Simulation summary

manganous ferrite (P2/m) by r2SCAN+U => net magnetization 0.7 μB per atom [experiment: MnFe2O4 (spinel, Fd-3m): saturation moment per atom 0.714 μB]
Pd5AlI2 (I4/mmm) by GGA-PBE => ρ 7.57 g/cm3, ΔE vs. competing phases 6 meV/atom, cohesive energy 3.50 eV atom⁻¹, electronic density of states at the Fermi level N(EF) 0.29 per eV per atom [experiment: density 8.405 g/cm³ (single crystal, X-ray density, X-ray diffraction)]
LaMn3Ni2 (P6/mmm) by r2SCAN meta-GGA => formation energy -0.2 eV atom⁻¹
K2PtIn (I-42m) by HSE06 hybrid DFT => calculated band gap 0.0 eV
Y2Fe3S6 (C2/m) by r2SCAN meta-GGA => ρ 4.03 g/cm3, ΔE vs. competing phases 142 meV/atom, cohesive energy 4.89 eV atom⁻¹
A-site-ordered perovskite CaCu3Mn4O12 by r2SCAN meta-GGA => ρ 5.76 g/cm3, ΔE vs. competing phases -8 meV/atom, cohesive energy 4.85 eV atom⁻¹
Hg2AlCl4 (P-1) by r2SCAN+D4 => ρ 4.87 g/cm3, ΔE vs. competing phases 1 meV/atom
manganese(II) hexafluoroarsenate (R-3) by r2SCAN+U => highest magnetic moment on any atom 4.30 μB, magnetisation μ0M 0.00 T, energy by which FM order is favored over the best competing order -1.2 meV per magnetic atom
ordered AuI0.5Br0.5 (P4_2cm) by r2SCAN+rVV10 => shear modulus G 8 GPa, E-modulus 22 GPa
MgMo6S8 (R-3) by r2SCAN meta-GGA => mean atomic volume 18 Å^3/atom
RbMgSb (P4/nmm) by HSE06 hybrid DFT => calculated direct band gap 1.70 eV
YMn2As2 (P-3m1) by r2SCAN meta-GGA => ρ 5.73 g/cm3, ΔE vs. competing phases 2 meV/atom, cohesive energy 4.21 eV atom⁻¹, electronic density of states at the Fermi level N(EF) 0.42 per eV per atom
Fe2TaVO6 (R3) by r2SCAN meta-GGA => mean atomic volume 11 Å^3/atom
Na4CuO4 (Cmcm) by r2SCAN meta-GGA => mean atomic volume 14 Å^3/atom
LiNiF4 (C2) by r2SCAN+U => calculated band gap 1.2 eV
Zr5ZnSb3 (P6_3/mcm) by r2SCAN meta-GGA => calculated band gap 0.0 eV
TlOsO3 (R-3) by vdW-DF-cx => formation energy -0.9 eV atom⁻¹
La2O2(TeO3) (Cc) by GGA-PBE => mean atomic volume 17 Å^3/atom
Cs2NaHoF6 (Fm-3m) by GGA-PBE (remark: 4f levels left out) => calculated band gap 6.8 eV
K4Cu3O4 (Immm) by r2SCAN meta-GGA => mean atomic volume 26 Å^3/atom
Y2Pt3Cu14 (R-3m) by r2SCAN meta-GGA => mean atomic volume 14 Å^3/atom
Yb3Si5 (P-62m) by r2SCAN meta-GGA => calculated band gap 0.0 eV
KZn4As3 (P4/mmm) by HSE06 hybrid DFT => calculated direct band gap 0.82 eV
CuHgSeBr (Pmma) by GGA-PBE => mean atomic volume 27 Å^3/atom [experiment: volume 25.45 Å³/atom (diffraction)]